Computed values

Sb2SSeTe (R3m, no. 160) was studied in DFT-HSE06, where its calculated lowest direct band-gap energy E_dir equals 0.774 eV.
Within LAK, C substituting for N (next to 6 Zr) in HfZr3N4 (Pm-3m) (1 in 32) (remark: doubtful: it includes the strain energy of another functional's geometry) is found to have a substitution energy of 1.40 eV.
Within DFT-PBEsol, the (11-20) facet of CrNbC2 (P-6m2, no. 187) (8.7 Å film) (remark: doubtful) is found to have a work function of 3.92 eV.
A 2D sheet of Sn3S2Se4 (R3, no. 146) (1 layer) was studied in r2SCAN+D3(BJ) (remark: doubtful), where its E_vac − E_VBM equals 6.56 eV.
The (11-20) facet of Ga3PAsSb (P3m1, no. 156) (6.1 Å film) was studied in DFT-PBEsol, where its calculated VBM–CBM gap equals 0.16 eV.
Experiment gives K3B2Ta3O12 (P-62m) a = 8.782, c = 3.899 Å (295 K) and a density of 5.61 g/cm³ (single crystal, measured density). Within DFT-r2SCAN, K3B2Ta3O12 (P-62m, no. 189) is found to have a lattice parameter a of 8.814 Å, a lattice constant c of 3.909 Å, a volumetric mass density of 5.516 g/cm³, a ⟨d_NN⟩ of 1.842 Å and a mean bond length at the Ta site for 6-fold coordination of 1.979 Å.
RbReN2F2 (C2/c) was studied in revTPSS (remark: doubtful: it includes the strain energy of another functional's geometry), where its E_f equals -0.95 eV/atom.
Within DFT-PBE, the (11-20) facet of CoNi2Si6 (P-3m1, no. 164) (3.8 Å film) is found to have a work function of 4.60 eV.